{"formula": "tetragonal WNi4", "sg": "I4/m, tetragonal", "xc": "GGA-PBEsol", "theoretical band gap E_g [eV]": 0.0}
{"formula": "4H-tin disulfide", "case": "nanosheet, 2 layers", "xc": "HSE06@PBE", "theoretical band gap E_g [eV]": 2.2, "measured": "bulk SnS2 (4-layer polytype, P63mc): band gap = 2.22 eV (optical absorption)"}
{"formula": "cubic Mg2AlTaO6", "sg": "Fm-3m, cubic", "xc": "revPBE", "theoretical band gap E_g [eV]": 1.7}
{"formula": "trigonal MgCdS2", "sg": "P3m1, trigonal", "case": "(11-20) surface, 6.1 Å film", "xc": "HSE06@PBE", "theoretical band gap E_g [eV]": 3.5}